DFT results

* TiVCN (P3m1, no. 156): AM05 magnetization M 0.09 μ_B/atom
* zincblende boron phosphide (F-43m, no. 216): DFT (LDA) calculated minimum direct band gap 3.470 eV; vs experiment: BP (F-43m): smallest direct gap = 4.25 eV (film, photo- and electroreflectance)
* Li2PdO2 (lithium palladium oxide) (Immm, no. 71), -1.5% axial strain in the [010] direction: DFT-PBE electron band mass 0.81 m_e
* beryllium (P63/mmc, no. 194), (10-10)-plane biaxial strain: +0.75%: MACE-MPA-0 (machine-learned potential) strain energy per atom 0.988 meV/atom, mean in-plane normal stress in the tension-positive convention 2.651 GPa